Simulation summary

Formula, Symmetry, Case, Functional, Remark, Result, experiment
CaC2-type barium peroxide(001) slab, -, film thickness 10.4 Å, HSE06@PBE, -, calculated band gap 4.1 eV, -
V3Al3N8, "Pm, no. 6", "neutral nitrogen vacancy (Vac_{N}) (site 8 of 8), 28-atom simulation cell, with respect to the elemental phases", DFT-PBEsol, doubtful, formation enthalpy 3.2 eV, -
HfCr2, P63/mmc, "(10-10) surface, 4.3 Å film", MACE-MPA-0 (machine-learned potential), -, surface energy per unit area 2.3 J/m2, -
C14 Os2Y(10-10) slab, -, film thickness 4.5 Å, DFT-PBEsol, -, E_vac − E_F 3.2 eV, -
rocksalt nickel(II) oxide, -, -, DFT-PBEsol, not the ground state; doubtful, spin polarisation in the vicinity of the Fermi level -13.31 %; largest atomic spin magnetic moment 0.415 μB, "ordered moment 1.9 μB (rhombohedrally distorted rocksalt, antiferromagnetic, for Ni, 7.7 K, neutron powder diffraction)"
HfTi2CN2, "P3m1, no. 156", "neutral hafnium vacancy (V_{Hf}), 24-atom simulation cell, with respect to the elemental phases", DFT-PBE, -, formation enthalpy 4.9 eV, -
ScInN2, R-3m, "(11-20) surface, 9.8 Å film", DFT-PBEsol, -, VBM depth below vacuum 4.3 eV, -
PbBrI, "R3m, no. 160", "2D sheet, N = 2 layers", r2SCAN+rVV10, doubtful, VBM depth below vacuum 6.7 eV, -
Si8C7Ge, "Pm, no. 6", "boron-on-silicon substitution (B_{Si}) (site 1 of 8), site fraction 1/16", DFT-r2SCAN, -, electronic DOS in a window of about ±0.4 eV centered on the Fermi energy 0.014 states/eV per atom, -
Ti3CN2, P-3m1, -, PET-MAD-S 1.6 (machine-learned potential), -, cell volume per atom 10 A^3/atom, -
Pt2Mo-type Ni2V(010) slab, "Immm, no. 71", film thickness 8.8 Å, optB86b-vdW, -, electronic DOS in a window of about ±0.2 eV centered on the Fermi energy 1.277 states/eV per atom, -
NbFeSe4, "P-6m2, no. 187", "cobalt-on-iron substitution (Co_{Fe}), site fraction 1/4", DFT (LDA), doubtful: it includes the strain energy of another functional's geometry, ΔE_sub 0.3 eV, -
MoNbSe4, "P-6m2, no. 187", -, rev-vdW-DF2, -, unit-cell parameter a 3.385 Å; unit-cell edge length c 12.66 Å, -
Ti, Fm-3m, "(110) surface, 5.7 Å film", DFT-PBE, doubtful: it includes the strain energy of another functional's geometry, surface energy per unit area 1.9 J/m2, "Ti (phase not stated): mean surface energy 1.7 J/m² (high temperature, printed temperature unit doubtful)"
MnCrNb2P2, "Pmn21, no. 31", -, DFT-PBEsol, -, electronic DOS in a window of about ±0.4 eV centered on the Fermi energy 0.742 states/eV per atom; spin polarisation in the vicinity of the Fermi level -16.26 %; largest atomic spin magnetic moment 1.554 μB, -
MnP-type chromium phosphide(001) slab, "Pnma, no. 62", film thickness 5.9 Å, DFT (LDA), doubtful, E_vac − E_F 5.0 eV, -